Computed values

tricesium arsenide (P6_3cm), on the r2SCAN+rVV10 structure | HLE17 | calculated minimum direct band gap: 0.85 eV
sellaite (magnesium difluoride) | DFT (LDA) (remark: without LO-TO splitting) | ω_max(Γ): 525 cm⁻¹; vs measured: highest zone-centre phonon = 511.2 cm⁻¹ (rutile, single crystal, 300 K, Raman spectroscopy)
Tl2Cu2SnS4 (Ibam), on the r2SCAN structure | CAM-B3LYP | calculated minimum direct band gap: 4.11 eV
Heusler Co2TiAl (Fm-3m) | r²SCAN+rVV10 | local spin moment on Co: 1.10 μ_B; vs measured: ordered moment = 0.35 μB (for Co)